r2SCAN gives Mg3SSe2 (#71) (at 5 GPa) (remark: without LO-TO splitting) a highest phonon wavenumber at q = 0 (without LO–TO splitting) of 291 cm⁻¹.
r2SCAN predicts that PbBe2ZnSe4 (Pm) (remark: without LO-TO splitting) has a highest phonon wavenumber at q = 0 (without LO–TO splitting) of 479 cm⁻¹.
r2SCAN predicts that PdNiRh4La2B2 (#139) (+1.5% uniaxial strain along [001]) (remark: without LO-TO splitting) has a highest phonon wavenumber at q = 0 (without LO–TO splitting) of 589 cm⁻¹.
r2SCAN gives MoBaAsO6 (#149) (remark: without LO-TO splitting) a highest phonon wavenumber at q = 0 (without LO–TO splitting) of 737 cm⁻¹.
rVV10 gives Zr3Se4TeS (#8) (remark: without LO-TO splitting) a highest phonon wavenumber at q = 0 (without LO–TO splitting) of 279 cm⁻¹.
LDA gives RuNbWTa (#216) (remark: without LO-TO splitting) a highest phonon wavenumber at q = 0 (without LO–TO splitting) of 247 cm⁻¹.
PET-OMAD-S (machine-learned potential) predicts that BaCaSiBi (Pmmm) (remark: without LO-TO splitting) has a highest phonon wavenumber at q = 0 (without LO–TO splitting) of 184 cm⁻¹.
r2SCAN gives Al2GaSc3N6 (#164) (remark: without LO-TO splitting) a highest phonon wavenumber at q = 0 (without LO–TO splitting) of 760 cm⁻¹.
PBEsol gives Al4Ga3InP8 (#160) (remark: without LO-TO splitting) a highest phonon wavenumber at q = 0 (without LO–TO splitting) of 469 cm⁻¹.
WC gives Mg2Cd2STe3 (Cm) (remark: without LO-TO splitting) a highest phonon wavenumber at q = 0 (without LO–TO splitting) of 298 cm⁻¹.
PET-OMAD-S (machine-learned potential) predicts that GaIn2Sb3 (#119) (remark: without LO-TO splitting) has a highest phonon wavenumber at q = 0 (without LO–TO splitting) of 198 cm⁻¹.
PET-MAD-S 1.6+D3(BJ) (machine-learned potential) gives YNaPoTe (#166) (remark: without LO-TO splitting) a highest phonon wavenumber at q = 0 (without LO–TO splitting) of 190 cm⁻¹.
r2SCAN gives BaSi6N8O (Imm2) (-2.4% biaxial strain in the (001) plane) (remark: without LO-TO splitting) a highest phonon wavenumber at q = 0 (without LO–TO splitting) of 1221 cm⁻¹.
MACE-MPA-0 (machine-learned potential) gives AlZrSr2O6 (#225) (remark: without LO-TO splitting) a highest phonon wavenumber at q = 0 (without LO–TO splitting) of 722 cm⁻¹.
r2SCAN gives Be2SeTe (I-42d) (remark: without LO-TO splitting) a highest phonon wavenumber at q = 0 (without LO–TO splitting) of 568 cm⁻¹.
CHGNet 0.3.0+D3(BJ) (machine-learned potential) predicts that chalcopyrite GaCuSe2 (-0.8% uniaxial strain along [100]) (remark: without LO-TO splitting) has a highest phonon wavenumber at q = 0 (without LO–TO splitting) of 201 cm⁻¹. Experiment gives unstrained GaCuSe2 (I-42d) a highest zone-centre phonon of 257 cm⁻¹ (polarised infrared reflectivity).
LDA predicts that Pd2Ta (#71) (+3.6% biaxial strain in the (001) plane) (remark: without LO-TO splitting) has a highest phonon wavenumber at q = 0 (without LO–TO splitting) of 217 cm⁻¹.
HSE06 predicts that Al2Ru2La (#139) (remark: without LO-TO splitting) has a highest phonon wavenumber at q = 0 (without LO–TO splitting) of 363 cm⁻¹.
MACE-MPA-0 (machine-learned potential) gives Sn2CaAs (#123) (remark: without LO-TO splitting) a highest phonon wavenumber at q = 0 (without LO–TO splitting) of 148 cm⁻¹.
MACE-MPA-0 (machine-learned potential) gives Ni3Mo (#223) (remark: without LO-TO splitting) a highest phonon wavenumber at q = 0 (without LO–TO splitting) of 366 cm⁻¹.
r2SCAN predicts that Ag3Pd4 (#139) (remark: without LO-TO splitting) has a highest phonon wavenumber at q = 0 (without LO–TO splitting) of 196 cm⁻¹.
PBEsol predicts that SnNbTi2 (#225) (remark: without LO-TO splitting) has a highest phonon wavenumber at q = 0 (without LO–TO splitting) of 253 cm⁻¹.
PBEsol gives MgZnSeS (P1) (+1.2% biaxial strain in the (001) plane) (remark: without LO-TO splitting) a highest phonon wavenumber at q = 0 (without LO–TO splitting) of 345 cm⁻¹.
HSE12 gives ZrScMg (#156) (remark: without LO-TO splitting) a highest phonon wavenumber at q = 0 (without LO–TO splitting) of 231 cm⁻¹.